{"compound": "triclinic RbYSeO3Cl2", "space_group": "P-1, No. 2", "method": "DFT-r2SCAN", "volume [Å³/atom]": 24.2}
{"compound": "Sc2SiO5", "space_group": "I41/amd", "method": "DFT-r2SCAN", "volume [Å³/atom]": 12.4}
{"compound": "rhombohedral Pd2CaSr7O12", "space_group": "R32, No. 155", "method": "DFT-r2SCAN", "volume [Å³/atom]": 14.5}
{"compound": "monoclinic Ti3Pb2O8", "space_group": "C2/m, No. 12", "method": "r2SCAN+rVV10", "volume [Å³/atom]": 13.6}
{"compound": "rhombohedral CaBa2B6O12", "space_group": "R-3c, No. 167", "expt.": "CaBa2B6O12 (R-3): volume = 12.48 Å³/atom (diffraction)", "method": "DFT-r2SCAN", "volume [Å³/atom]": 12.5}
{"compound": "orthorhombic iron oxyfluoride", "space_group": "Pmn2_1, No. 31", "method": "r2SCAN+U", "volume [Å³/atom]": 11.1}
{"compound": "monoclinic scandium niobate", "space_group": "C2/m, No. 12", "method": "DFT-r2SCAN", "volume [Å³/atom]": 13.7}
{"compound": "monoclinic Ba2P7I", "space_group": "P2_1/m, No. 11", "method": "r2SCAN+rVV10", "volume [Å³/atom]": 26.5}